Calculated properties

Within MACE-MPA-0 (machine-learned potential), RuIrGeV (P4mm) is found to have an elastic constant C44 of 53.53 GPa, a Poisson's ratio (Hill average) of 0.366, a longitudinal speed of sound in a polycrystal of 5.084 km/s, a transverse speed of sound in a polycrystal of 2.339 km/s and an elastic Debye temperature of 326.7 K.
Within PET-OMAD-S (machine-learned potential), AlB2-type YB2 (P6/mmm) (at 8 GPa) is found to have an elastic constant C44 of 169.0 GPa, a Poisson's ratio (Hill average) of 0.169, a longitudinal speed of sound in a polycrystal of 8.389 km/s, a transverse speed of sound in a polycrystal of 5.296 km/s and an elastic Debye temperature of 773.5 K.
TiW2CN2 (P-6m2) was studied in SevenNet-0 (machine-learned potential), where its elastic constant C44 equals 57.70 GPa, its Poisson's ratio (Hill average) equals 0.398, its longitudinal speed of sound in a polycrystal equals 6.203 km/s, its transverse speed of sound in a polycrystal equals 2.558 km/s and its elastic Debye temperature equals 395.7 K.
Within PBEsol, SnSrGe (P6̄m2) is found to have an elastic constant C44 of 21.70 GPa, a Drude plasma energy (mean over directions) of 4.987 eV, a Drude plasma energy (in the basal plane) of 5.535 eV, a Drude plasma energy (along c) of 3.655 eV, a resistivity times mean free path, ρλ (mean over directions) of 16.78 10⁻¹⁶ Ω m² and a resistivity times mean free path, ρλ (in the basal plane) of 14.10 10⁻¹⁶ Ω m².
RuMoNb₂ (P4/mmm) was studied in PET-MAD-S 1.6 (machine-learned potential), where its elastic constant C44 equals 60.74 GPa, its Poisson's ratio (Hill average) equals 0.303, its longitudinal speed of sound in a polycrystal equals 5.417 km/s, its transverse speed of sound in a polycrystal equals 2.881 km/s and its elastic Debye temperature equals 377.7 K.
Within PET-OMAD-S (machine-learned potential), AlIn₂Sb₃ (P3m1) is found to have an elastic constant C44 of 21.25 GPa, a Poisson's ratio (Hill average) of 0.276, a Vickers hardness (empirical estimate) of 3.634 GPa, a longitudinal speed of sound in a polycrystal of 3.841 km/s, a transverse speed of sound in a polycrystal of 2.137 km/s and an elastic Debye temperature of 221.7 K.
zircon-type VLuO₄ was studied in PET-OMAD-S (machine-learned potential), where its elastic constant C44 equals 29.60 GPa, its Poisson's ratio (Hill average) equals 0.310, its longitudinal speed of sound in a polycrystal equals 5.321 km/s, its transverse speed of sound in a polycrystal equals 2.794 km/s and its elastic Debye temperature equals 396.8 K.
GaBP₂ (P4̄m2) was studied in PET-OMAD-S (machine-learned potential), where its elastic constant C44 equals 76.47 GPa, its Poisson's ratio (Hill average) equals 0.252, its Vickers hardness (empirical estimate) equals 10.25 GPa, its longitudinal speed of sound in a polycrystal equals 7.311 km/s, its transverse speed of sound in a polycrystal equals 4.208 km/s and its elastic Debye temperature equals 558.9 K.
alpha-Zr (P = 1.5 GPa) was studied in PET-OMAD-S (machine-learned potential), where its elastic constant C44 equals 25.11 GPa, its Poisson's ratio (Hill average) equals 0.360, its longitudinal speed of sound in a polycrystal equals 4.357 km/s, its transverse speed of sound in a polycrystal equals 2.036 km/s and its elastic Debye temperature equals 243.3 K. Measurements on Zr (P63/mmc) at ambient pressure find a Poisson's ratio of 0.33 (298 K, crystal bar) and a transverse speed of sound of 2.25 km/s (polycrystal, 293 K). Measurements on Zr (hcp, P63/mmc) at ambient pressure find a C44 of 32 GPa (single crystal, 298 K). Measurements on Zr (hexagonal, P63/mmc) at ambient pressure find a longitudinal speed of sound of 4.65 km/s (298 K) and a Debye temperature of 290 K.
Within PET-OMAD-S (machine-learned potential), ordered Cd₀.₅Hg₀.₅Se (P4̄m2) is found to have an elastic constant C44 of 21.79 GPa, a Poisson's ratio (Hill average) of 0.370, a longitudinal speed of sound in a polycrystal of 3.195 km/s, a transverse speed of sound in a polycrystal of 1.452 km/s and an elastic Debye temperature of 159.6 K.
InBNSb (R3m) was studied in MACE-MPA-0 (machine-learned potential), where its elastic constant C44 equals 17.44 GPa, its Poisson's ratio (Hill average) equals 0.340, its longitudinal speed of sound in a polycrystal equals 3.891 km/s, its transverse speed of sound in a polycrystal equals 1.917 km/s and its elastic Debye temperature equals 244.2 K.
Within PBEsol, zinc blende GaP (P = 1 GPa) is found to have an elastic constant C44 of 68.26 GPa, a Poisson's ratio (Hill average) of 0.251, a longitudinal speed of sound in a polycrystal of 6.180 km/s, a transverse speed of sound in a polycrystal of 3.566 km/s and an elastic Debye temperature of 435.1 K. Experimentally, GaP (F-43m) at ambient pressure has a C44 of 70.5 GPa (single crystal, 298 K), a Poisson's ratio of 0.31 (single crystal), a longitudinal speed of sound of 6.3 km/s, a transverse speed of sound of 3.75 km/s and a Debye temperature of 446 K (300 K).
Within PET-OMAD-S (machine-learned potential), ordered CdSe₀.₂₅Te₀.₇₅ (P4̄m2) is found to have an elastic constant C44 of 19.54 GPa, a Poisson's ratio (Hill average) of 0.353, a longitudinal speed of sound in a polycrystal of 3.228 km/s, a transverse speed of sound in a polycrystal of 1.537 km/s and an elastic Debye temperature of 161.1 K.
Within PBE, rock salt HfN (Fm3̄m) is found to have an elastic constant C44 of 120.1 GPa, a Poisson's ratio (Hill average) of 0.255, a longitudinal speed of sound in a polycrystal of 5.945 km/s, a transverse speed of sound in a polycrystal of 3.411 km/s and an elastic Debye temperature of 497.5 K. As measured, HfN (Fm-3m) has a C44 of 150 GPa (rock salt), a Poisson's ratio of 0.28 (sound velocity) and a Debye temperature of 291 K (NaCl type, 298 K, diffraction, X-ray Debye-Waller factors).
LiPF₆ (R3̄) was studied in PET-OMAD-S (machine-learned potential), where its elastic constant C44 equals 18.83 GPa, its Poisson's ratio (Hill average) equals 0.140, its longitudinal speed of sound in a polycrystal equals 3.814 km/s, its transverse speed of sound in a polycrystal equals 2.469 km/s and its elastic Debye temperature equals 358.9 K.
Cd₂CaP₂ (P3̄m1) was studied in PET-OMAD-S (machine-learned potential), where its elastic constant C44 equals 31.41 GPa, its Poisson's ratio (Hill average) equals 0.262, its longitudinal speed of sound in a polycrystal equals 4.637 km/s, its transverse speed of sound in a polycrystal equals 2.634 km/s and its elastic Debye temperature equals 312.8 K.
CdZnSe2 (P-4m2) was studied in PET-OMAD-S (machine-learned potential), where its elastic constant C44 equals 29.14 GPa, its Poisson's ratio (Hill average) equals 0.332, its longitudinal speed of sound in a polycrystal equals 3.898 km/s, its transverse speed of sound in a polycrystal equals 1.955 km/s and its elastic Debye temperature equals 222.9 K.
wulfenite (MoPbO₄) (I4₁/a) was studied in PET-OMAD-S (machine-learned potential), where its elastic constant C44 equals 23.86 GPa, its Poisson's ratio (Hill average) equals 0.342, its longitudinal speed of sound in a polycrystal equals 3.858 km/s, its transverse speed of sound in a polycrystal equals 1.891 km/s and its elastic Debye temperature equals 257.9 K. In the lab, it shows a C44 of 26.4 GPa (wulfenite, single crystal, 298 K), a Poisson's ratio of 0.35, a longitudinal speed of sound of 3630 m/s, a transverse speed of sound of 1.876 km/s (298 K, Hill average from single-crystal elastic constants, ultrasonic pulse) and a Debye temperature of 190 K (scheelite, from elastic constants).
TaTiCN (P4/mmm) was studied in MACE-MPA-0 (machine-learned potential), where its elastic constant C44 equals 140.1 GPa, its Poisson's ratio (Hill average) equals 0.259, its longitudinal speed of sound in a polycrystal equals 7.300 km/s, its transverse speed of sound in a polycrystal equals 4.164 km/s and its elastic Debye temperature equals 632.5 K.
Within PET-OMAD-S (machine-learned potential), MoTaW2 (P4/mmm) is found to have an elastic constant C44 of 89.18 GPa, a Poisson's ratio (Hill average) of 0.338, a longitudinal speed of sound in a polycrystal of 4.786 km/s, a transverse speed of sound in a polycrystal of 2.366 km/s and an elastic Debye temperature of 313.7 K.
Within PET-OMAD-S (machine-learned potential), ordered InP₀.₅As₀.₅ (P4̄m2) is found to have an elastic constant C44 of 37.67 GPa, a Poisson's ratio (Hill average) of 0.296, a Vickers hardness (empirical estimate) of 4.221 GPa, a longitudinal speed of sound in a polycrystal of 4.304 km/s, a transverse speed of sound in a polycrystal of 2.318 km/s and an elastic Debye temperature of 257.5 K.
Within LDA, B2 AgY is found to have an elastic constant C44 of 40.31 GPa, a Poisson's ratio (Hill average) of 0.322, a longitudinal speed of sound in a polycrystal of 4.152 km/s, a transverse speed of sound in a polycrystal of 2.128 km/s and an elastic Debye temperature of 252.3 K. Measurements on it find a C44 of 37.2 GPa (300 K, experiment quoted from Morris et al. 2004).
NbVCB (P3m1) was studied in PET-MAD-S 1.6 (machine-learned potential), where its elastic constant C44 equals 206.3 GPa, its Poisson's ratio (Hill average) equals 0.220, its longitudinal speed of sound in a polycrystal equals 8.627 km/s, its transverse speed of sound in a polycrystal equals 5.169 km/s and its elastic Debye temperature equals 777.2 K.
Within PBEsol, geikielite (TiMgO₃) is found to have an elastic constant C44 of 82.36 GPa, a Poisson's ratio (Hill average) of 0.281, a longitudinal speed of sound in a polycrystal of 8.686 km/s, a transverse speed of sound in a polycrystal of 4.795 km/s and an elastic Debye temperature of 733.5 K. When TiMgO3 (R-3) is measured, the longitudinal speed of sound is 8.38 km/s (ilmenite structure, polycrystal), the transverse speed of sound is 4.49 km/s (ilmenite structure, polycrystal) and the Debye temperature is 687 K (from elastic constants, from the density and sound velocities measured by Liebermann).
Within PET-OMAD-S (machine-learned potential), WC-type MoP is found to have an elastic constant C44 of 161.2 GPa, a Poisson's ratio (Hill average) of 0.281, a longitudinal speed of sound in a polycrystal of 7.002 km/s, a transverse speed of sound in a polycrystal of 3.864 km/s and an elastic Debye temperature of 531.0 K. Experiment gives MoP (P-6m2) a Debye temperature of 573 K (hexagonal WC-type, single crystal, calorimetric, specific heat).
Within PBEsol, ordered Ge₀.₇₅Si₀.₂₅ (P4̄m2) ((001) biaxial strain, ε = +1.5%) is found to have an elastic constant C44 of 64.11 GPa, an energy relative to the unstrained cell of 4.108 meV/atom, a mean in-plane stress, positive in tension of 1.979 GPa, a Poisson's ratio (Hill average) of 0.198, a longitudinal speed of sound in a polycrystal of 5.493 km/s and a transverse speed of sound in a polycrystal of 3.372 km/s.
Within PET-MAD-S 1.6 (machine-learned potential), NbVCO (P3m1) is found to have an elastic constant C44 of 50.32 GPa, a Poisson's ratio (Hill average) of 0.349, a longitudinal speed of sound in a polycrystal of 7.189 km/s, a transverse speed of sound in a polycrystal of 3.458 km/s and an elastic Debye temperature of 535.7 K.
InTlS₂-II was studied in PET-OMAD-S (machine-learned potential), where its elastic constant C44 equals 26.16 GPa, its Poisson's ratio (Hill average) equals 0.299, its longitudinal speed of sound in a polycrystal equals 3.541 km/s, its transverse speed of sound in a polycrystal equals 1.894 km/s and its elastic Debye temperature equals 220.2 K.
Within MACE-MPA-0 (machine-learned potential), Ru₃Rh (P6̄m2) is found to have an elastic constant C44 of 161.2 GPa, a Poisson's ratio (Hill average) of 0.261, a longitudinal speed of sound in a polycrystal of 6.992 km/s, a transverse speed of sound in a polycrystal of 3.979 km/s and an elastic Debye temperature of 547.5 K.
Cd₂SrAs₂ (P3̄m1) was studied in PET-OMAD-S (machine-learned potential), where its elastic constant C44 equals 25.18 GPa, its Poisson's ratio (Hill average) equals 0.267, its longitudinal speed of sound in a polycrystal equals 3.821 km/s, its transverse speed of sound in a polycrystal equals 2.155 km/s and its elastic Debye temperature equals 244.0 K.
SnPdAuGa (P3m1) was studied in SevenNet-l3i5 (machine-learned potential), where its elastic constant C44 equals 13.65 GPa and its Poisson's ratio (Hill average) equals 0.453.
Within EAM (force field), ordered Mo₀.₅W₀.₅Al₃ (P4/mmm) (remark: doubtful: it relaxed to a cell whose proportions differ from the given one's by over 8%) is found to have an elastic constant C44 of 33.09 GPa, a Poisson's ratio (Hill average) of 0.357, a longitudinal speed of sound in a polycrystal of 4.583 km/s, a transverse speed of sound in a polycrystal of 2.160 km/s and an elastic Debye temperature of 282.6 K.